Computed values

DFT-PBEsol predicts that rock-salt scandium arsenide [Fm-3m] has a bulk modulus of 94 GPa.
SevenNet-0 (machine-learned potential) predicts that KRhIn [F-43m] has a bulk modulus of 42 GPa.
rev-vdW-DF2 predicts that CdBrI [P3m1] has a bulk modulus of 19 GPa.
MACE-MPA-0 (machine-learned potential) gives Ir2CoPtAl4 [Cmmm] a bulk modulus of 219 GPa.
MACE-MPA-0+D3(BJ) (machine-learned potential) predicts that GeSSe [P3m1] has a bulk modulus of 44 GPa.
DFT (r2SCAN) predicts that silver indium telluride (AgInTe2) [R-3m] has a bulk modulus of 56 GPa. In experiments on AgInTe2 (I-42d), the bulk modulus is 34.01 GPa (powder).
DFT-PBEsol predicts that GaAlNP [P3m1] has a bulk modulus of 110 GPa.
SevenNet-0 (machine-learned potential) gives Hf3ZrSe8 [Amm2] a bulk modulus of 95 GPa.
DFT-PBE gives CaCdSSe [Pmm2] a bulk modulus of 41 GPa.
MACE-MPA-0 (machine-learned potential) gives TaCo2Al [P4/mmm] a bulk modulus of 207 GPa.
DFT (LDA) gives In3PAsSb [P3m1] a bulk modulus of 57 GPa.
rev-vdW-DF2 gives Ga2TeSe [P3m1] a bulk modulus of 27 GPa.